First-principles data

formula, symmetry, case, method, remark, theoretical smallest direct gap [eV], measured
monoclinic Y6ScGaN8, P2/m, -, HSE06 hybrid DFT, -, 1.321, -
triclinic C2H9N5O7, P-1, -, HISS, -, 3.432, -
MgGa2Te4, P-42m, -, DFT-LDA, -, 0.565, -
tetragonal RbLiCdSe2, I-4m2, -, HSE06 hybrid DFT, -, 2.513, -
rhombohedral In2Ga3N5, R3m, "+1% uniaxial strain along [11-20], other dimensions held", r2SCAN meta-GGA, -, 0.481, "In2Ga3N5 (alloy, P63mc): band gap = 2.05 eV (film, optical transmission)"
AlPSnS, P3m1, -, DD-RSH-CAM, -, 1.871, -
C5H5BrNO4Re, P-1, at 2 GPa, CAM-B3LYP, -, 7.160, -
trigonal La2S2Te, P-3m1, -, mTASK, -, 3.467, -
monoclinic PdPbS2Te, C2/m, -, revM11, -, 4.660, -
trigonal Pb2Hg4SSe5, P3m1, -, B3PW91, doubtful, 0.929, -
monoclinic MgGaF5, C2/c, -3.6% biaxial strain in the (100) plane, revM06, -, 10.57, -
YNaPb2S4, P2/m, -, HSE06 hybrid DFT, -, 1.945, -